Simulation summary

BaO6SrTi2 (space group #225) / PBEsol+U (remark: doubtful: the cell and its end members may not have kept one structure) / energy of mixing from SrTiO3 and BaTiO3 in the I4/mcm structure 8.660 meV/atom
NaH6TeO6F (space group R3), neutral H vacancy (site 1 of 2), 30-atom cell / PBE / mean outward shift of the defect site's first shell of neighbours 0.177 Å / largest shift of a host atom 0.177 Å
CuO (space group #131) / PBE / volume 11.2 Å³/atom; vs lab value: CuO (C2/c): volume = 10.11 Å³/atom (diffraction)
ordered Ga0.6Al0.4Sb (space group #44) / HSE06@PBE / calculated smallest direct gap 1.137 eV; vs lab value: Ga0.6Al0.4Sb (alloy, F-43m): band gap = 1.16 eV (300 K, cast ingot, p-type 8.6e17 to 2.8e18 cm-3, optical)
AsClCuGa (space group #9), (0 1 0) surface plane, 3.9 Å slab / PBE / mean distance to the nearest neighbour 2.277 Å / distance between the film's outermost nuclei 2.587 Å / shortest distance between two atoms 2.201 Å
rock-salt HfC (space group Fm-3m), (001) surface, 11.6 Å film / PBE / surface energy 1.73 J/m2; vs lab value: HfC (phase not stated): mean surface energy = 2.13 J/m² (1723 K, multiphase equilibrium)
CCdSeZr (space group #156), point defect Ti_Zr, 1-in-9 replacement / PBE / lattice constant a 4.024 Å / lattice constant c 6.596 Å / mean distance from the doped site to its nearest neighbour 1.812 Å / change in volume per atom -0.806 %
HfSnO4 (space group Cmmm) / PBE (remark: doubtful: it includes the strain energy of another functional's geometry) / energy of formation -2.58 eV/atom
SnPtS4 (space group P2/m), sheet, 1 layer / LDA / electron affinity 5.05 eV
ordered Ga0.5Al0.5 (space group #166), (10-10) surface plane, 10.1 Å slab / PBE+D3 (remark: doubtful) / density of states within about 0.2 eV of the Fermi level 0.348 states/eV per atom
ordered Mg0.5Hg0.5Se (space group #156), (11-20) surface plane, 4.3 Å slab / PBE+D3 / electron affinity 3.68 eV
alpha-CNb2 (space group #62) / PET-OMAD-S (machine-learned potential) / volume 13.8 Å³/atom